Simulation summary

ordered AlP₀.₅Sb₀.₅(110) slab in I4̄2d, no. 122, t_film = 10.3 Å; HSE12; VBM depth below vacuum 5.8 eV
GaAl₂P₂Sb in Cm, no. 8; r2SCAN+SOC (remark: doubtful); CBM effective mass 0.36 m_0
CsTl₂NbTe₄(100) slab in I4̄2m, no. 121, t_film = 16.4 Å; optB88-vdW; VBM depth below vacuum 5.3 eV
TaVPd₆ in P4/mmm, no. 123, Ti_V defect, 1/4 substitution; r2SCAN (remark: doubtful: the average over energy may be far from the value at the Fermi level itself, and can even change the other way); spin polarization near the Fermi level 64.83 %
RbVN2 in Fd-3m, As substituting for N, 1 in 16; r2SCAN (remark: doubtful: the cell's symmetry or starting geometry may have kept it from a lower structure); substitution energy E_sub 2.0 eV
Ru₃CuAl₆(010) slab in Amm2, no. 38, t_film = 6.5 Å; HSE06; density of states N(E) averaged over approximately EF ± 0.2 eV 0.310 states/eV per atom
Y₂HfN₃ in P3̄m1, no. 164; r2SCAN+SOC; density of states N(E) averaged over approximately EF ± 0.2 eV 0.177 states/eV per atom
RuIr3 in P4/mmm, (110) surface, 5.7 Å film; r2SCAN+SOC; workfunction 5.3 eV
Sc₃SiSe₂(001) slab in Immm, no. 71, t_film = 11.5 Å; PET-OMat-S (machine-learned potential); γ_surf 0.7 J/m²
K₂HgTe₂ in Ibam, no. 72; HSE06; lattice parameter a 7.402 Å; lattice parameter b 14.26 Å; unit-cell edge length c 7.455 Å
TaCr₂ in Fd3̄m, no. 227, Mn_Cr defect, 1/16 substitution; HSE06; substitution energy E_sub 0.9 eV
Sr₂CaLaTe₄ in P2/m, no. 10; HSE06; density of states N(E) averaged over approximately EF ± 0.4 eV 0.270 states/eV per atom; isotropic shear modulus μ (Hill approximation) 24.21 GPa; E_VRH 60.71 GPa; max. Γ phonon freq. (computed cell) 173.4 cm^-1; isotropic Poisson ratio (VRH) 0.254; polycrystalline longitudinal sound velocity 3.783 km/s
ordered W₁.₅Mo₀.₅SiC₃ in P3m1, no. 156, neutral V_Si defect (site 1 of 2), supercell size: 48 atoms; v2-sregTM; density of states N(E) averaged over approximately EF ± 0.4 eV 0.432 states/eV per atom
Ti₄Ag₃ in I4/mmm, no. 139; PBEsol; density of states N(E) averaged over approximately EF ± 0.4 eV 0.665 states/eV per atom
Zn3V2O8 in Cmce, Cd substituting for V, 1 in 4; DSH (remark: doubtful); calculated width of the largest electronic gap close to EF 2.825 eV [measured: undoped Zn3V2O8 (Cmce): band gap = 2.96 eV (powder, UV-vis absorption edge with integrating sphere)]
Pd₅Ag in P4/mmm, no. 123, neutral Oᵢ defect, supercell size: 54 atoms; PBEsol; density of states N(E) averaged over approximately EF ± 0.4 eV 1.363 states/eV per atom
MoCr8 in I4/mmm, (101) surface, 8.1 Å film; PBEsol; workfunction 4.2 eV
WPt₁₄Pd in P4/mmm, no. 123, neutral V_Pt defect (site 5 of 5), supercell size: 32 atoms; HSEsol; density of states N(E) averaged over approximately EF ± 0.4 eV 0.836 states/eV per atom
CdHg4S2Se3 in I-4m2; SCAN+rVV10; calculated band gap 0.0 eV
ordered ZrS₁.₅Se₀.₅ in Pmn2₁, no. 31, nanosheet, 2 monolayers; HSEsol (remark: doubtful); electron affinity (EA) 5.3 eV
Mg₃Cd₃S₅Se in Pm, no. 6, neutral V_Mg defect (site 1 of 3), supercell size: 24 atoms; r2SCAN50; calculated width of the largest electronic gap close to EF 1.337 eV; calculated occupied-unoccupied gap 0.000 eV; maximum spin magnetic moment on a single atom 0.436 μB
SrAu2Ga2 in Cmme, Al substituting for Ga (5-fold site), 1 in 12; PBEsol; density of states N(E) averaged over approximately EF ± 0.4 eV 0.419 states/eV per atom
ordered PtSe₁.₅Te₀.₅ in P3m1, no. 156, neutral Te_Pt defect (site 4 of 4), supercell size: 36 atoms; BEEF-vdW (remark: doubtful: the average over energy may be far from the value at the Fermi level itself, and can even change the other way); density of states N(E) averaged over approximately EF ± 0.4 eV 0.343 states/eV per atom
Pd₅Au₂Al in I4/mmm, no. 139; r2SCAN; lattice parameter a 3.999 Å; unit-cell edge length c 15.38 Å
ScRh₄Ga₃ in R3̄m, no. 166, neutral Sc_Rh defect (14-fold site), supercell size: 32 atoms; r2SCAN; average displacement of first-nearest-neighbor atoms away from the defect site 0.039 Å; maximum atomic displacement in the host lattice 0.173 Å
Mg₄IrCu in P4/mmm, no. 123; PET-OMat-S (machine-learned potential); heat of formation -0.2 eV per atom
Mo₂Pt₄Ni₃ in C2/m, no. 12; r2SCAN; density of states N(E) averaged over approximately EF ± 0.4 eV 0.658 states/eV per atom
Cs₂In₂As₂S, thin film exposing the (110) face, thickness ≈ 12 Å, indices referred to the ordered cell, Tl substituted for the outermost Cs; HSE06; calculated band gap 2.0 eV
BaPd2InGe in P4/nmm, (100) surface, 9.0 Å film; r2SCAN+D3(BJ)-ATM; γ_surf 0.9 J/m²
LaIr₂Ga₂ in I4/mmm, no. 139, neutral V_Ga defect, supercell size: 25 atoms; r2SCAN; density of states N(E) averaged over approximately EF ± 0.4 eV 0.499 states/eV per atom
ordered Ga₀.₃₇₅Al₀.₆₂₅P in Amm2, no. 38, Sn_Ga defect (site 2 of 2), 1/6 substitution; LDA (remark: doubtful: it includes the strain energy of another functional's geometry); substitution energy E_sub 1.7 eV
Ta3NbNi4Pt4 in Pmm2; PBEsol; heat of formation -0.5 eV per atom